Task: estimate the GGA-PBEsol result for the neutral F vacancy (V_F) (10-fold site) in β1-K2ThF6 (27-atom simulation cell).
Answer: computed widest band gap in the vicinity of the Fermi level 5.481 eV and computed energy gap between occupied and unoccupied states 0.677 eV

Task: estimate the HSE06 hybrid DFT result for a neutral Cs-on-Au antisite in CsAuTe [Pmma] (24-atom cell).
Answer: computed widest band gap in the vicinity of the Fermi level 2.161 eV and computed energy gap between occupied and unoccupied states 2.161 eV

Task: estimate the HSE06 hybrid DFT result for the neutral H vacancy (V_H) in ferroelectric rubidium dihydrogen phosphate (32-atom simulation cell).
Answer: computed widest band gap in the vicinity of the Fermi level 5.060 eV, computed energy gap between occupied and unoccupied states 1.700 eV, total spin moment per cell 1 Bohr magnetons and maximum site-projected spin moment 0.552 Bohr magnetons

Task: estimate the r²SCAN+D3(BJ) result for Ga4PAs2Sb [No. 38].
Answer: computed widest band gap in the vicinity of the Fermi level 0.245 eV and computed energy gap between occupied and unoccupied states 0.245 eV

Q: What does r²SCAN50 give for Cd incorporated on the Hg sublattice (Cd_Hg) (site 5 of 5) in Hg5Zn2Se2Te5 [No. 8] (on 1 of 15 sublattice sites)?
A: The computed widest band gap in the vicinity of the Fermi level is 2.091 eV and the computed energy gap between occupied and unoccupied states is 2.091 eV.

Q: What does DD-RSH-CAM give for wolframite-type scandium niobate [No. 13]?
A: The computed widest band gap in the vicinity of the Fermi level is 6.310 eV and the computed energy gap between occupied and unoccupied states is 6.310 eV.
As measured, it has a band gap of 4.8 eV (monoclinic wolframite-type, powder, UV-vis diffuse reflectance).

Task: estimate the HSE06 hybrid DFT result for Br incorporated on the I sublattice (Br_I) (site 3 of 4) in cesium tetraiodomercurate (Cs2HgI4) [No. 4] (on 1 of 16 sublattice sites).
Answer: computed widest band gap in the vicinity of the Fermi level 2.994 eV and computed energy gap between occupied and unoccupied states 2.994 eV

Q: What does DD-PBE0 give for ilmenite-type CuVO3 [R-3]?
A: The computed widest band gap in the vicinity of the Fermi level is 0.971 eV and the computed energy gap between occupied and unoccupied states is 0.971 eV.

Q: What does DD-r²SCANH give for P incorporated on the As sublattice (P_As) (site 2 of 3) in Al7As3Sb4 [No. 160] (on 1 of 12 sublattice sites)?
A: The computed widest band gap in the vicinity of the Fermi level is 1.339 eV and the computed energy gap between occupied and unoccupied states is 1.339 eV.

Task: estimate the GGA-PBEsol result for As incorporated on the Te sublattice (As_Te) (site 2 of 3) in HgZn2Te3 [No. 9] (5.56% As substitution).
Answer: computed widest band gap in the vicinity of the Fermi level 0.495 eV and computed energy gap between occupied and unoccupied states 0.000 eV

Task: estimate the evGW@r²SCAN result for Bi incorporated on the Sb sublattice (Bi_Sb) in double perovskite Ba2ScSbO6 (on 1 of 4 sublattice sites).
Answer: computed widest band gap in the vicinity of the Fermi level 4.604 eV and computed energy gap between occupied and unoccupied states 4.604 eV
In experiments on undoped Ba2ScSbO6 (Fm-3m), the band gap is 4.2 eV (powder, diffuse reflectance).

Q: What does HSE06+D3(BJ) give for neutral antisite Ga on the S sublattice (Ga_S) (site 3 of 3) in Ga2TeS [No. 8] (36-atom simulation cell)?
A: The computed widest band gap in the vicinity of the Fermi level is 0.365 eV and the computed energy gap between occupied and unoccupied states is 0.000 eV.

Task: estimate the DD-PBE0 result for strontium stannate (SrSnO3) [No. 74].
Answer: computed widest band gap in the vicinity of the Fermi level 4.218 eV and computed energy gap between occupied and unoccupied states 4.218 eV
In experiments on SrSnO3 (Pnma), the band gap is 4.16 eV.

Q: What does HISS+SOC give for Pt substituting for Zn in LiNbO3-type ZnTiO3 [R3c] (1 in 8)?
A: The computed widest band gap in the vicinity of the Fermi level is 3.090 eV and the computed energy gap between occupied and unoccupied states is 3.090 eV.
In experiments on undoped ZnTiO3 (R-3), the band gap is 3.1 eV.

Q: What does PBE0 give for Al substituting for Bi in Ba2BiTaO6 [C2/m] (1 in 4)?
A: The computed widest band gap in the vicinity of the Fermi level is 4.738 eV and the computed energy gap between occupied and unoccupied states is 4.738 eV.
When Ba2BiTaO6 (R-3) is measured, the band gap is 3.2 eV (film, 40 nm, optical absorption).

Task: estimate the rSCAN result for Se substituting for N (site 3 of 3) in Mg2AlTaN4 [Pmn21] (1 in 16).
Answer: computed widest band gap in the vicinity of the Fermi level 3.478 eV and computed energy gap between occupied and unoccupied states 0.000 eV

Q: What does HISS give for the neutral O vacancy (V_O) (site 1 of 3) in strontium pyroantimonate weberite (44-atom simulation cell)?
A: The computed widest band gap in the vicinity of the Fermi level is 2.028 eV and the computed energy gap between occupied and unoccupied states is 2.028 eV.
Experiment gives undoped Sr2Sb2O7 (weberite, Imma) a band gap of 4.0 eV.

Q: What does PBE0-1/3 give for Pt incorporated on the Mo sublattice (Pt_Mo) (site 1 of 2) in alpha-nickel molybdate (on 1 of 4 sublattice sites) (remark: doubtful)?
A: The computed widest band gap in the vicinity of the Fermi level is 1.837 eV and the computed energy gap between occupied and unoccupied states is 1.837 eV.
When undoped NiMoO4 (C2/m) is measured, the band gap is 2.2 eV.

Q: What does HSE06 hybrid DFT give for S incorporated on the Se sublattice (S_Se) in a sheet of HgTeSe2 (on 1 of 24 sublattice sites)?
A: The computed widest band gap in the vicinity of the Fermi level is 2.188 eV and the computed energy gap between occupied and unoccupied states is 2.188 eV.

Task: estimate the RS-DDH result for WMoSe2Te2 [P-3m1].
Answer: computed widest band gap in the vicinity of the Fermi level 0.994 eV and computed energy gap between occupied and unoccupied states 0.994 eV

Task: estimate the HSE06 hybrid DFT result for B substituting for Al (site 3 of 3) in InGa4Al3N8 [Cm] (1 in 9) (remark: doubtful: the cell isn't fully relaxed).
Answer: computed widest band gap in the vicinity of the Fermi level 3.182 eV and computed energy gap between occupied and unoccupied states 3.182 eV

Task: estimate the GGA-PBEsol result for neutral F in an interstitial position (F_i) in KCrC4H4O10 [No. 12] (40-atom simulation cell) (remark: doubtful).
Answer: computed widest band gap in the vicinity of the Fermi level 1.017 eV

Q: What does OFR2 give for Pt incorporated on the Ga sublattice (Pt_Ga) in gallium phosphide (GaP) (on 1 of 27 sublattice sites) (remark: doubtful)?
A: The computed widest band gap in the vicinity of the Fermi level is 0.945 eV.
Experiment gives undoped GaP (zincblende, F-43m) a band gap of 2.25 eV (300 K).

Q: What does r2SCAN meta-GGA give for Sn incorporated on the Al sublattice (Sn_Al) (site 1 of 2) in InAl2BP4 [No. 160] (on 1 of 8 sublattice sites)?
A: The computed widest band gap in the vicinity of the Fermi level is 0.602 eV and the computed energy gap between occupied and unoccupied states is 0.000 eV.